DFT results

| formula | symmetry | system | experiment | functional | remark | calculated band-gap energy [eV] |
|---|---|---|---|---|---|---|
| hexagonal Ir2B | P63/mmc | - | - | DFT-HSE06 | - | 0.00 |
| rhombohedral Mg4LiAg2 | R-3m | - | - | DFT-HSE06 | - | 0.00 |
| Zn2GaPN4 | I-4 | - | - | HSEsol | - | 4.01 |
| alpha-AgGaO2 | R-3m | +1.5% uniaxial strain along [1-100] | unstrained AgGaO2 (α, delafossite, R-3m): band gap = 2.38 eV | DFT-r2SCAN | - | 1.05 |
| monoclinic CsScSe2 | C2/c | - | - | GW (G0W0 from HSE06) | - | 4.23 |
| hexagonal TiMoN2 | P-6 | fixed ZrMoN2 cell | - | DFT-PBEsol | - | 0.00 |
| orthorhombic ScZr4Cd | Cmmm | - | - | HSEsol | doubtful: it relaxed to a cell whose proportions differ from the given one's by over 8% | 0.00 |
| orthorhombic HfRh2Zn | Pmmm | - | - | DFT-PBEsol | - | 0.00 |
| AuAsO4 | C2/c | on the lattice of AuPO4 | - | DFT-HSE06 | - | 3.79 |
| tetragonal strontium metatantalate | P4/mmm | - | SrTa2O6 (orthorhombic, Pnma): band gap = 4.4 eV | mBEEF | - | 2.55 |
| monoclinic lithium metathiogermanate | Cc | - | - | evGW0@r²SCAN | - | 4.72 |
| orthorhombic PtCuAl | Imm2 | - | - | DFT-HSE06 | - | 0.00 |
| orthorhombic CdSbP | I212121 | - | - | HSEsol | - | 0.42 |
| monoclinic Y2ScPt6Pd3 | C2/m | ε_biax = -1.5% in the (010) plane | - | DFT-HSE06 | - | 0.00 |
| trigonal TlCdAsCl6 | P312 | fixed TlCdSbCl6 cell | - | DFT-PBEsol | - | 3.05 |
| rhombohedral LiK2BiCl6 | R3 | fixed LiAg2BiCl6 cell | - | DFT-HSE06 | - | 4.66 |
| cubic K2NbRuO6 | Fm-3m | - | - | TPSS | doubtful: a missing or small moment may come from starting with too little spin, or none | 0.00 |
| trigonal Ca2CdP2 | P3m1 | - | Ca2CdP2 (Cmc21): optical gap = 1.98 eV (at an unstated temperature, by optical measurements) | r²SCANh | - | 1.68 |
| orthorhombic LaZnGe | Imma | - | - | vdW-DF2 | - | 0.00 |
| monoclinic Mo2WRu3Ni6 | C2/m | ε_biax = -3.6% in the (001) plane | - | r²SCAN+SOC | - | 0.00 |
| trigonal SrCaAu2Al2 | P-3m1 | fixed SrCaAu2Ga2 cell | - | DFT-PBEsol | - | 0.00 |
| MgPb3Sn2Se6 | P3m1 | - | - | DFT-HSE06 | - | 0.33 |
| monoclinic lithium orthotantalate | C2/m | - | Li3TaO4 (alloy, Fm-3m): band gap = 4.65 eV | HISS | - | 5.19 |
| orthorhombic ZnCuSb2 | Amm2 | - | - | DFT-HSE06 | - | 0.00 |